Sc2Ge2Se5 (space group P-3m1) by GLLB-SC -> electron effective mass m* 0.28 m_0
In₃TeSeS (space group #8), at 1.5 GPa by PBE+D3(BJ) -> electron effective mass m* 0.09 m_0
HgZn5S6 (space group P3m1) by GGA-PBEsol -> electron effective mass m* 0.15 m_0
indium gallium zinc oxide (InGaZnO₄) (space group #160), -0.5% uniaxial strain along [11-20] by GGA-PBE -> electron effective mass m* 0.18 m_0 [experiment: unstrained InGaZnO4 (R-3m): electron mass 0.2 m_e (Seebeck coefficient against carrier density)]